First-principles data

monoclinic Li4Mn5Sn3O16 in #8 by PBE+U => total magnetic moment per atom 0.7 μ_B/atom
rutile SnO2 by MACE-MPA-0 (machine-learned potential) (remark: without LO-TO splitting) => highest optical phonon frequency at Γ 706 cm⁻¹ [expt.: highest zone-centre phonon 779.2 cm⁻¹ (rutile, powder, Raman)]
trigonal In3NPAs in #156, ε_[0001] = -0.75%, uniaxial by DFT-PBE => mean transverse strain ε_trans 0.210 %
β-NaS, +1% biaxial strain in (0001), no Poisson relaxation by DFT-PBEsol (remark: doubtful) => ⟨ε_∞⟩ 4.278, long-wavelength index of refraction (isotropic average) 2.068
tetragonal CsScF4 in #119, lattice parameters set to CsGaF4 values by SCAN => computed E_g (direct) 7.450 eV
trigonal ordered Ge0.25Si0.75 in #156, biaxial ε_∥ = +2%, (10-10) plane by SevenNet-0 (machine-learned potential) => cell volume per atom 22 Å³ per atom
wurtzite CdTe by DFT-PBE => lowest ω_opt(Γ) (< 0 if imaginary) 24.12 cm⁻¹
hexagonal WBiI in #187 by DFT (LDA) (remark: doubtful: it includes the strain energy of another functional's geometry) => enthalpy of formation 0.5 eV/atom
monoclinic ordered Co2Si0.75Ge0.25 in #6, non-spin-polarized by DFT (LDA) => near-Fermi-level density of states (DOS, window half-width ≈ 0.4 eV) 1.077 states/eV per atom
orthorhombic SnGeSi4 in #44, biaxial ε_∥ = -2.25%, (001) plane by GFN1-xTB (tight binding) => cell volume per atom 23 Å³ per atom
rhombohedral Sc2SeTe2 in #160 by PBE+D3(BJ) => hole effective mass m_h* harmonically averaged over directions 0.251 m0, isotropic shear modulus μ (Hill approximation) 21.56 GPa, isotropic Young's modulus in the Voigt–Reuss–Hill (VRH) scheme 53.79 GPa, elastic stiffness c11 83.98 GPa, elastic stiffness c12 21.44 GPa
trigonal MgZn2O3 in #156, biaxial ε_∥ = +0.75%, (0001) plane by DFT (LDA) => elastic strain energy 0.802 meV atom⁻¹, mean in-plane stress σ_∥ (positive = tensile) 1.492 GPa
HfTiSe4 in P-4m2 by DFT-PBEsol => near-Fermi-level density of states (DOS, window half-width ≈ 0.2 eV) 0.117 states/eV per atom
ZnSnO2 in Pm by PET-OMat-S (machine-learned potential) => cell volume per atom 16 Å³ per atom
tetragonal Hf2TiSiO8 in #119, ε_[110] = -1.2%, uniaxial by AM05 => elastic strain energy 0.863 meV atom⁻¹, uniaxial stress (tension positive) -1.806 GPa
SnSi5C6 in P3m1, +2.25% biaxial strain in the (0001) plane, other dimensions held by DFT-PBE => effective mass of electrons 0.40 m0
trigonal Te, ε_[0001] = +3.6%, uniaxial by rev-vdW-DF2 => cell volume per atom 35 Å³ per atom [expt.: unstrained Te (P3121): volume 33.94 Å³/atom (diffraction)]
ScBi2FeO6 in R3, +2% biaxial strain in the (0001) plane by PBE+U => maximum local spin moment 4.237 Bohr magnetons
tetragonal Ta4CBr in #99 by DFT (LDA) => near-Fermi-level density of states (DOS, window half-width ≈ 0.2 eV) 0.771 states/eV per atom
marcasite-type FeSe2 by r²SCAN+SOC => cell volume per atom 16 Å³ per atom [expt.: volume 16.61 Å³/atom (diffraction)]
Mg2Co3Pt3C2 in P-4m2 by DFT-PBEsol => cell volume per atom 12 Å³ per atom
monoclinic ordered W0.5Mo0.5O3 in #11, biaxial ε_∥ = +1.5%, (001) plane by rev-vdW-DF2 => hole effective mass m_h* harmonically averaged over directions 1.786 m0, elastic strain energy 4.880 meV atom⁻¹, mean in-plane stress σ_∥ (positive = tensile) 4.099 GPa
cubic AlAs, ε_[001] = +4.5%, uniaxial by GFN1-xTB (tight binding) => elastic strain energy 7.096 meV atom⁻¹, uniaxial stress (tension positive) 2.493 GPa
Tl3Br2I in P-6m2, +1% uniaxial strain along [0001], other dimensions held by HSE06@PBE => computed E_g (direct) 2.250 eV